DFT results

monoclinic hafnium(IV) oxide (P2<sub>1</sub>/c, no. 14) by GW (G0W0 from PBEsol) -> calculated band gap E<sub>g</sub> 5.75 eV; vs measured: band gap = 6.0 eV (monoclinic, approximate)
ordered Sc<sub>0.625</sub>Al<sub>0.375</sub>N (Pm, no. 6), -0.8% biaxial strain parallel to (001) by PBE -> lattice parameter a 5.318 Å, lattice constant b 3.065 Å, c-axis length 10.24 Å, crystallographic density D<sub>x</sub> 4.218 g/cc, ⟨d<sub>NN</sub>⟩ 2.131 Å, shortest Al–neighbor distance in the first coordination shell 2.036 Å
InSc<sub>2</sub>N<sub>3</sub> (Immm, no. 71) by mBJ -> calculated band gap E<sub>g</sub> 2.05 eV
MoWS<sub>2</sub>Se<sub>2</sub>, ultrathin sheet, under an in-plane biaxial strain of +1.6% by PBE+rVV10L (remark: doubtful) -> conduction band minimum below the vacuum level 3.99 eV
ordered Ge<sub>0.25</sub>Sn<sub>0.75</sub>O<sub>2</sub> (Pmmm, no. 47) by PW91 (remark: doubtful: the gap is so narrow that the bands may be inverted) -> CBM effective mass 0.15 m_0
AlScCu<sub>2</sub>O<sub>4</sub> (C2/m, no. 12), uniaxially strained by +0.5% along [010] by r2SCAN (remark: doubtful) -> harmonic mean of the directional hole effective masses 4.954 m_0
rhombohedral tungsten(IV) sulfide, +1% biaxial strain parallel to (10-10) by optB88-vdW -> volume 18.6 A^3/atom; vs measured: unstrained WS2 (R3m): volume = 17.74 Å³/atom (diffraction)
NbTi<sub>2</sub>Ge<sub>6</sub> (C222, no. 21), -3% biaxial strain parallel to (010) by PBEsol -> electronic density of states near the Fermi level (within about 0.2 eV) 0.333 states/eV per atom
perovskite calcium titanium trioxide (Pnma, no. 62), -1% biaxial strain parallel to (001) by SevenNet-l3i5 (machine-learned potential) -> strain energy per atom 2.171 meV atom⁻¹, half-trace of the in-plane stress tensor (compression negative) -3.045 GPa
InTe (R3m), +2.4% biaxial strain in the (0001) plane, other dimensions held by PET-OMAD-S+D3(BJ) (machine-learned potential) -> strain energy per atom 8.319 meV atom⁻¹, half-trace of the in-plane stress tensor (compression negative) 1.622 GPa
Sb2V2O7 (Imma) by PBE+U -> formation energy -1.92 eV per atom
Ni<sub>3</sub>CoGe<sub>4</sub> (Pm, no. 6), -3.6% biaxial strain parallel to (001) by PBEsol -> volume 12.6 A^3/atom
OsTiAs (P31m, no. 157) by MACE-MPA-0 (machine-learned potential) -> formation energy -0.50 eV per atom
Tl3ClBr2 (P-6m2), -1.2% biaxial strain in the (0001) plane by PBEsol -> CBM effective mass 0.28 m_0
NbHf<sub>3</sub>O<sub>8</sub> (P-4m2, no. 115) by MACE-MPA-0 (machine-learned potential) (remark: without LO-TO splitting) -> highest-frequency Γ mode without LO–TO splitting 682 cm-1
cubic Laves phase Zn<sub>2</sub>Hf by SevenNet-l3i5 (machine-learned potential) -> volume 16.6 A^3/atom; vs measured: volume = 16.34 Å³/atom (diffraction)